Computed values

According to PBEsol, K substituting for Cs in Cs2CdPb (Cmcm) (6.25% K) has a calculated max. energy gap near EF of 0.210 eV and a calculated electronic gap between occupied and empty levels of 0.210 eV.

According to HSE06, AgIn3P2Se2 (P-4m2) has a calculated max. energy gap near EF of 0.921 eV and a calculated electronic gap between occupied and empty levels of 0.921 eV.

According to PBEsol, Mg replacing Ba in cubic perovskite BaO3Zr (1 in 8) has a calculated max. energy gap near EF of 3.428 eV and a calculated electronic gap between occupied and empty levels of 3.428 eV. When undoped BaO3Zr (perovskite, Pm-3m) is measured, the band gap is 5.0 eV (powder, optical spectroscopy).

According to DD-r2SCANH, Ba2LaO6Ta (R-3) has a calculated max. energy gap near EF of 6.099 eV and a calculated electronic gap between occupied and empty levels of 6.099 eV.

At the r2SCAN+rVV10 level, As substituting for O in Ba3NiN2O (P4/mmm) (1 in 4) shows a calculated max. energy gap near EF of 0.341 eV and a calculated electronic gap between occupied and empty levels of 0.000 eV.

At the HSE06 level, Cr2GeMnS6 (R3) (remark: doubtful) shows a calculated max. energy gap near EF of 1.043 eV.

At the BEEF-vdW level, a neutral missing Zn atom (site 1 of 2) in Cd2Mg3O7Zn2 (Cm) (42-atom cell) shows a calculated max. energy gap near EF of 1.124 eV and a calculated electronic gap between occupied and empty levels of 0.000 eV.

At the LC-ωPBE level, I replacing S (site 1 of 3) in GaLi5S4 (P2_1/m) (1 in 16) (remark: doubtful: the result may have an error that comes from the set-up or the analysis) shows a calculated max. energy gap near EF of 5.674 eV.

According to HSE06, Cs4Rb2SbBi (P-6m2) has a calculated max. energy gap near EF of 0.461 eV and a calculated electronic gap between occupied and empty levels of 0.461 eV.

At the PBEsol level, a neutral As-on-Se antisite in LiSeAsS (Pm) (48-atom cell) shows a calculated max. energy gap near EF of 0.288 eV and a calculated electronic gap between occupied and empty levels of 0.000 eV.

According to PBEsol, Lu substituting for Ta in β-TaNO (P21/c) (12.5% Lu) has a calculated max. energy gap near EF of 1.909 eV and a calculated electronic gap between occupied and empty levels of 0.000 eV. Measurements on undoped TaNO (P21/c) find a band gap of 2.4 eV (powder, metal-loaded photocatalyst).

According to optB88-vdW, As4Ga5InP2 (Pmm2) has a calculated max. energy gap near EF of 0.393 eV and a calculated electronic gap between occupied and empty levels of 0.393 eV.

At the PBEsol level, a neutral missing Mg atom (next to 3 Se and 1 Te) in Cd3Mg2Se2Te3 (Cm) (30-atom cell) shows a calculated max. energy gap near EF of 1.209 eV and a calculated electronic gap between occupied and empty levels of 0.000 eV.

At the LDA level, a neutral missing Zn atom (site 2 of 3) in CdHg2Se6Zn3 (Pmm2) (24-atom cell) shows a calculated max. energy gap near EF of 0.266 eV and a calculated electronic gap between occupied and empty levels of 0.000 eV.

At the DD-RSH-CAM level, Ca replacing Sr (6-fold site) in O5SiSr3 (P4/ncc) (1 in 12) shows a calculated max. energy gap near EF of 7.361 eV and a calculated electronic gap between occupied and empty levels of 7.361 eV.

At the PBEsol level, Al substituting for Cd in CdZn3Te4 (R3m) (1 in 4) shows a calculated max. energy gap near EF of 0.979 eV and a calculated electronic gap between occupied and empty levels of 0.000 eV.

At the HSE06 level, N replacing O in ClLuO4Sb2 (P4/mmm) (1 in 16) shows a calculated max. energy gap near EF of 1.397 eV and a calculated electronic gap between occupied and empty levels of 0.000 eV.

According to SCAN, Ge9Si2Sn (P-4m2) has a calculated max. energy gap near EF of 0.214 eV and a calculated electronic gap between occupied and empty levels of 0.214 eV.

At the HISS level, Lu replacing La in perovskite LaO3Y (25% Lu) shows a calculated max. energy gap near EF of 6.822 eV and a calculated electronic gap between occupied and empty levels of 6.822 eV.

According to HISS, cinnabar CdTe (P3121) has a calculated max. energy gap near EF of 1.302 eV and a calculated electronic gap between occupied and empty levels of 1.302 eV. Measurements on CdTe (F-43m) find a band gap of 1.45 eV (bulk).

According to HSE06, CuMoO4-III (P-1) (remark: not the ground state) has a calculated max. energy gap near EF of 2.568 eV, a calculated electronic gap between occupied and empty levels of 2.568 eV and a largest on-site spin moment of 0.771 μ_B.

According to HSE06+D3(BJ), a neutral missing Se atom (next to 1 Hf and 2 Zr) in Hf3S6Se2Zr (Pm) (24-atom cell) (remark: doubtful: the moment doesn't fit the electron count, so bands are partly filled on this k-mesh) has a calculated max. energy gap near EF of 0.526 eV, a calculated electronic gap between occupied and empty levels of 0.000 eV, a total magnetic moment per cell of 1.5 μ_B and a largest on-site spin moment of 0.237 μ_B.

At the HSE06 level, Ba3P4Zn2 (C2/m) shows a calculated max. energy gap near EF of 0.223 eV and a calculated electronic gap between occupied and empty levels of 0.223 eV.

At the PBEsol+U level, HfO8W2 (P-3m1) shows a calculated max. energy gap near EF of 3.702 eV and a calculated electronic gap between occupied and empty levels of 3.702 eV.